Calculated properties

Crystal	Space group	Case	Theory	Theoretical band-gap energy [eV]	observed
zinc-blende BP	F-43m	on the r2SCAN structure	an optimally tuned hybrid	2.1	band gap = 2.0 eV (300 K)
Hg7InS6Cl5	P-1	-	PBE+D3	1.5	Hg7InS6Cl5 (triclinic): band gap = 2.54 eV
CsCl-type CsI	Pm-3m	on the r2SCAN+rVV10 structure	G₀W₀@r2SCAN	6.3	band gap = 6.2 eV
zinc-blende ZnSe	F-43m	-	r2SCANh	2.5	band gap = 2.8 eV (0 K)
Ba2In2Se5	Pbca	-	PBE+D3	1.4	-
brucite MDH	P-3m1	-	HSEsol	6.3	-
Pb3Bi(PO4)3	Cc	on the r2SCAN structure	r2SCAN0	6.1	-
K3B6O10Br	R3m	on the r2SCAN structure	G₀W₀@r2SCAN	8.6	-
KSb	P21/c	-	rev-vdW-DF2	0.7	band gap = 0.9 eV
Cs3Cu2I5	Pnma	-	PBE0	4.4	optical gap = 4.1 eV (300 K, lowest peak of the photoluminescence excitation spectrum)
In(OH)3	R-3	-	vdW-DF3-opt2	2.8	In(OH)3 (cubic, Im-3): band gap = 4.99 eV (powder, UV-vis diffuse reflectance)
defect chalcopyrite mercury selenogallate	I-4	on the r2SCAN+rVV10 structure	an optimally tuned hybrid with spin-orbit coupling	2.0	band gap = 1.95 eV (defect chalcopyrite, 298 K)